| compound | space group | theory | remark | result | expt. |
|---|---|---|---|---|---|
| Ac(HF2)3 | Pm-3 | HSE06 | - | magnetization M 0.00 μ_B/atom | - |
| Zn4Al4Mo3O16 | P63mc | r²SCAN | - | volumetric mass density 5.45 g/cm^3; energy relative to competing phases 48 meV atom⁻¹; cohesive energy 5.47 eV per atom | - |
| BaCrSe2 | Cmcm, orthorhombic | r²SCANh | - | energy gap at the r²SCANh level 2.12 eV; ΔE_g (smallest vertical gap minus band gap, r²SCANh) 0.01 eV | - |
| KNaSO4 | P3m1, trigonal | r²SCAN, of the electrons alone, at long wavelengths | - | optical refractive index 1.503; optical birefringence 0.008 | refractive index 1.49 (powder, at 589 nm, in the basal plane, grain immersion) |
| Y2CuAg2 | I4/mmm, tetragonal | PBEsol, Reuss's bound at 300 K | - | PBEsol Reuss bulk modulus K_R at room temperature 78.2 GPa | - |
| Rb2PtH3At3 | P31m, trigonal | r²SCAN+rVV10 | - | volumetric mass density 5.96 g/cm^3; energy relative to competing phases 35 meV atom⁻¹ | - |
| NaGeNbO5 | P21/c, monoclinic | r²SCAN+rVV10 | without LO-TO splitting | top zone-centre optical mode 947 1/cm | - |
| Ba(SCN)2 | C2/c | r²SCAN | - | static dielectric constant κ 6.7 | - |